Computed values

LDA predicts that Tl2SbBi [F-43m] has a computed Eg of 0.0 eV.
r²SCAN+D3(BJ) predicts that C9H8BrNS [P-1] has a computed Eg of 2.1 eV.
GW (G0W0@r²SCAN) gives C₄H₅NO₃ [P2₁2₁2₁] a computed Eg of 7.5 eV.
HSE06 predicts that FePd4Ni4 [C2/m] (+1% biaxial strain in the (100) plane) has a computed Eg of 0.0 eV.
PBEsol gives Rh4Ni3PtGe4 [P-43m] (at 9 GPa) a computed Eg of 0.0 eV.
HSE06 gives PdPtAgZn [I4/mmm] a computed Eg of 0.0 eV.
Measurements on unstrained CaN2Sn (R-3m) find a band gap of 2.3 eV (UV-vis diffuse reflectance). MGGAC predicts that CaN₂Sn [P4/nmm] (on the lattice of CaZrN2) has a computed Eg of 1.4 eV.
r2SCAN gives Cr₃Fe₅ [Cmmm] (remark: doubtful) a computed Eg of 0.0 eV.
In the lab, GaTe0.5Se0.5 (alloy, monoclinic, C2/m) shows a band gap of 1.8 eV (nanostructure, photoluminescence). evGW0@r²SCAN gives Ga₂SeTe [P6₃mc] a computed Eg of 1.6 eV.
Experiment gives SSeSn (alloy, P-3m1) a band gap of 1.59 eV (nanostructure, diffuse reflectance). HSE06+D3(BJ) predicts that SSeSn [Pbcm] has a computed Eg of 2.7 eV.
optB86b-vdW predicts that CO₂ [R-3c] has a computed Eg of 6.7 eV.
HSE06 predicts that Sn3In2Se6 [P-31m] has a computed Eg of 0.0 eV.